Simulation summary

Within HSE06, Ga₂S₃ (gallium sesquisulfide) (Cm) is found to have a calculated smallest direct gap of 2.599 eV. Experiment gives Ga2S3 (monoclinic, Cc) a band gap of 3.05 eV (single crystal, 300 K, thermoreflectance).

SiGe(010) surface (Cm) (7.9 Å layer with hydrogen surface passivation) was studied in PBEsol, where its calculated smallest direct gap equals 1.058 eV.

Cd₃Zn₂S₂Se₃ (R3m) was studied in HSEsol, where its calculated smallest direct gap equals 1.464 eV and its hole mass (harmonic mean over directions) equals 0.366 m_e.

The (010) surface of CuIn2Se3Cl (Cm) (10.2 Å film) was studied in HSE06, where its calculated smallest direct gap equals 1.856 eV.